{"formula": "monoclinic HSbS2", "sg": "No. 12", "xc": "PBEsol+D3(BJ)", "computed smallest valence-to-conduction band gap at the same k-point [eV]": 1.137}
{"formula": "tetragonal MnPdLaGe2", "sg": "No. 119", "case": "+2% biaxial strain in the (110) plane", "xc": "HSE06", "magnetization M [μB per atom]": 0.9}
{"formula": "orthorhombic CuTi", "sg": "No. 65", "observed": "CuTi (P4/nmm): formation enthalpy = -22.2 kJ/mol (powder, calorimetry)", "xc": "PET-OMat-S (machine-learned potential)", "formation energy [eV atom⁻¹]": -0.1}
{"formula": "orthorhombic AuLaSrSTe2", "sg": "No. 63", "xc": "r2SCAN", "hole effective mass (harmonic mean over directions) [m₀]": 0.405}
{"formula": "C38-type manganese aluminum germanide", "case": "-1% biaxial strain in the (110) plane", "observed": "unstrained MnAlGe (P4/nmm): volume = 15.15 Å³/atom (diffraction)", "xc": "LDA", "atomic volume [Å³/atom]": 14}
{"formula": "tetragonal CoTa2", "sg": "No. 140", "case": "+1% biaxial strain in the (110) plane", "xc": "HSE06", "remark": "without LO-TO splitting", "top zone-centre optical mode [cm⁻¹]": 317}
{"formula": "trigonal Ga2NAs", "sg": "No. 156", "case": "+1% biaxial strain in the (11-20) plane", "xc": "r2SCAN", "computed energy band gap [eV]": 0.0}
{"formula": "rhombohedral RhInF6", "sg": "No. 148", "xc": "r2SCAN+SOC", "formation energy [eV atom⁻¹]": -2.3}
{"formula": "monoclinic TaLuS4", "sg": "No. 15", "xc": "r2SCAN", "remark": "without LO-TO splitting", "top zone-centre optical mode [cm⁻¹]": 440}
{"formula": "orthorhombic AlGa2PAs2", "sg": "No. 44", "xc": "PBEsol", "formation energy [eV atom⁻¹]": -0.4}
{"formula": "Sr2CN2I2", "sg": "C2/m", "case": "on the lattice of Ba2CN2I2", "xc": "PBE0", "computed smallest valence-to-conduction band gap at the same k-point [eV]": 5.585}
{"formula": "MgSnSe2", "sg": "R-3m", "case": "at 2 GPa", "xc": "PBEsol", "remark": "without LO-TO splitting", "top zone-centre optical mode [cm⁻¹]": 294}
{"formula": "hexagonal MgBa2Cl6", "sg": "No. 189", "xc": "PBE0-1/3+SOC", "remark": "without LO-TO splitting", "top zone-centre optical mode [cm⁻¹]": 256}
{"formula": "tetragonal TaLaSi", "sg": "No. 129", "xc": "PBEsol", "atomic volume [Å³/atom]": 22}
{"formula": "tetragonal AlCd2AuS4", "sg": "No. 121", "xc": "r2SCAN", "remark": "without LO-TO splitting", "top zone-centre optical mode [cm⁻¹]": 424}
{"formula": "Pt2CuGe", "sg": "Cmmm", "xc": "HSE06", "DOS near EF (about ±0.2 eV) [states/eV per atom]": 0.316, "Fermi velocity averaged over the Fermi surface [10⁵ m/s]": 6.528}
{"formula": "Mg2Zn2S3Se", "sg": "P3m1", "xc": "HSE12", "computed energy band gap [eV]": 3.6}
{"formula": "cubic potassium telluride (K2Te)", "sg": "No. 225", "case": "+1.5% uniaxial strain along [001]", "observed": "unstrained K2Te (Fm-3m): volume = 45.15 Å³/atom (diffraction)", "xc": "r2SCAN", "atomic volume [Å³/atom]": 46}
{"formula": "Ca2PdCuP2", "sg": "P-6m2", "xc": "MS1", "DOS near EF (about ±0.2 eV) [states/eV per atom]": 0.181}
{"formula": "NiAs-type MgTe", "sg": "P63/mmc", "case": "+1.5% biaxial strain in the (0001) plane, other dimensions held", "xc": "r2SCAN", "strain energy per atom [meV/atom]": 4.405, "average in-plane stress (tensile positive) [GPa]": 1.729}
{"formula": "tetragonal GaAgGeSe4", "sg": "No. 82", "case": "+2.4% uniaxial strain along [100], other dimensions held", "xc": "PBEsol", "strain energy per atom [meV/atom]": 2.158, "uniaxial stress (+ tensile, − compressive) [GPa]": 1.159}
{"formula": "tetragonal Ag3Mg2Ca", "sg": "No. 123", "xc": "HSE06", "DOS near EF (about ±0.2 eV) [states/eV per atom]": 0.317, "G_VRH [GPa]": 21.77, "polycrystalline Young's modulus (Hill) [GPa]": 57.21, "C11 [GPa]": 64.52, "C12 [GPa]": 42.21, "C13 [GPa]": 44.28}
{"formula": "trigonal ZnHgPb4Te6", "sg": "No. 156", "xc": "r2SCAN", "CBM effective mass [m₀]": 0.43}
{"formula": "monoclinic ThLi2Br2I4", "sg": "No. 12", "xc": "PBEsol", "remark": "without LO-TO splitting", "top zone-centre optical mode [cm⁻¹]": 275}